cubic SnCs$_4$Ge$_3$Cl$_{12}$ [#229]
functional: r2SCAN+rVV10
volume per atom: 29.9 Å3/atom

YHfTiIr2 [#119]
functional: DFT (r2SCAN)
volume per atom: 20.4 Å3/atom

monoclinic Pd$_2$Ni$_2$TiZr$_2$As$_4$ [#6]
functional: DFT (r2SCAN)
volume per atom: 16.8 Å3/atom

orthorhombic Al$_2$EuGe [#62]
functional: DFT (r2SCAN)
volume per atom: 21.6 Å3/atom

monoclinic SnMgF$_4$ [#15]
functional: DFT (r2SCAN)
volume per atom: 13.9 Å3/atom

trigonal Ag$_3$I$_2$Cl [#156]
functional: r2SCAN+rVV10
volume per atom: 31.6 Å3/atom

monoclinic In$_5$Co$_2$Sc$_4$ [#10]
functional: DFT (r2SCAN)
volume per atom: 20.4 Å3/atom

trigonal Ti$_7$MgLa$_{10}$O$_{30}$ [#143]
functional: DFT (r2SCAN)
volume per atom: 12.4 Å3/atom

monoclinic InBaNa$_2$F$_8$ [#10]
functional: DFT (r2SCAN)
volume per atom: 16.1 Å3/atom

Li7PtO6 [R3]
functional: DFT (r2SCAN)
volume per atom: 8.9 Å3/atom

orthorhombic Ir$_4$RhW [#65]
functional: DFT (r2SCAN)
volume per atom: 14.3 Å3/atom

orthorhombic Ga$_2$TaHf$_3$ [#42]
functional: DFT (r2SCAN)
volume per atom: 18.7 Å3/atom

tetragonal Sn$_8$AgCa$_2$ [#123]
functional: DFT (r2SCAN)
volume per atom: 26.6 Å3/atom

monoclinic Pt$_5$IrTi$_6$ [#12]
functional: DFT (r2SCAN)
volume per atom: 15.3 Å3/atom

La2AgScTe5 [Cmc21]
functional: r2SCAN+rVV10
volume per atom: 30.0 Å3/atom

monoclinic AcRbCs$_2$Br$_6$ [#14]
functional: r2SCAN+rVV10
volume per atom: 43.6 Å3/atom

monoclinic V$_2$KRbCs$_2$O$_7$ [#12]
functional: DFT (r2SCAN)
volume per atom: 20.0 Å3/atom

ZrIr7 [Fm-3m]
functional: DFT (r2SCAN)
volume per atom: 14.8 Å3/atom

cubic U$_3$CdTl$_4$O$_{12}$ [#229]
functional: DFT (r2SCAN)
volume per atom: 16.1 Å3/atom

rhombohedral V$_4$CH$_3$ [#166]
functional: DFT (r2SCAN)
volume per atom: 8.0 Å3/atom

Sm3TiSb5 [P63/mcm]
functional: r2SCAN+rVV10
volume per atom: 25.8 Å3/atom
experiment: volume 25.49 Å³/atom (295 K, diffraction)

CaAu2P [Cm]
functional: DFT (r2SCAN)
volume per atom: 21.7 Å3/atom

monoclinic Ra$_2$CuO$_6$H$_6$ [#14]
functional: r2SCAN+U
volume per atom: 11.6 Å3/atom

Mg3NiAg2 [P4/mmm]
functional: DFT (r2SCAN)
volume per atom: 16.6 Å3/atom

NaIn2UBr6 [R3]
functional: r2SCAN+U
volume per atom: 36.5 Å3/atom

tetragonal Pt$_2$NiTi [#123]
functional: DFT (r2SCAN)
volume per atom: 13.9 Å3/atom

orthorhombic In$_2$Ag$_9$Sr$_3$ [#71]
functional: DFT (r2SCAN)
volume per atom: 23.4 Å3/atom

Ba8Sb5I [I-4]
functional: r2SCAN+rVV10
volume per atom: 41.1 Å3/atom

SrNbF6 [C2]
functional: DFT (r2SCAN)
volume per atom: 17.1 Å3/atom

monoclinic SnIn$_4$Mg$_3$ [#12]
functional: DFT (r2SCAN)
volume per atom: 25.2 Å3/atom

orthorhombic HfInCuTe$_3$ [#63]
functional: r2SCAN+rVV10
volume per atom: 26.9 Å3/atom

triclinic C$_{12}$H$_{12}$I$_3$N$_2$Sb [#2]
functional: r2SCAN+rVV10
volume per atom: 14.2 Å3/atom